DFT results

According to HSE, MnNi₇ in Fm-3m (-2.25% (001) biaxial strain, out-of-plane dimension fixed) (remark: doubtful: the cells may be in different spin or electronic states, so their differences needn't come from the stated change) has a net magnetization of 1.14 Bohr magnetons per atom.
According to GGA-PBEsol, NbWTa₂Si₄ in Pmm2 (remark: doubtful: it relaxed to a cell whose proportions differ from the given one's by over 8%; without LO-TO splitting) has a highest optical phonon frequency at Γ of 425 cm-1.
At the r²SCAN level, Mg₄Te₃S in P-43m shows a volume of 30.5 Å³ per atom.
According to r2SCAN+rVV10, CuSnGe2O6 in R3 has a mass per unit volume of 6.245 g/cc, an average nearest-neighbor distance of 1.920 angstrom, a lattice parameter along the a axis of 5.036 angstrom, a lattice constant c of 15.38 angstrom and a mean bond length between the Cu site and its 3 nearest neighbours of 1.972 angstrom.
According to PET-OMat-S (machine-learned potential), TaPd₂Ni in P4/mmm (-1.2% biaxial strain parallel to (001)) (remark: without LO-TO splitting) has a highest optical phonon frequency at Γ of 220 cm-1.
At the HSE level, Y₄N₂BrCl₅ in Cm shows a directionally averaged hole effective mass (harmonic mean) of 2.442 m₀ and a ΔH_mix relative to Y₂NCl₃ (C2/m) and Y₂NBr₃ (C2/m) of -1.169 meV/atom.
At the r²SCAN level, NdInOSe₂ in P4/nmm (under 1.5 GPa) shows a volume of 21.7 Å³ per atom.
According to HSE12s, C40 TaGe₂ (under 15 GPa) has a volume of 14.8 Å³ per atom. As measured, TaGe2 (P6222) at ambient pressure has a volume of 15.79 Å³/atom (diffraction).
According to r2SCAN0, GePb₂Te₃ in P-3m1 has a theoretical Eg^dir of 1.707 eV.
According to GGA-PBEsol, Mg3Sc2Ru in P4/mmm has a bulk modulus B0 of 58 GPa.
At the r²SCAN level, Rh₂CuAl₄ in P4/mmm shows a formation energy per atom of -0.70 eV/atom.
At the r²SCAN level, HgGaAlTe₄ in I-4 shows a static k value of 12.9.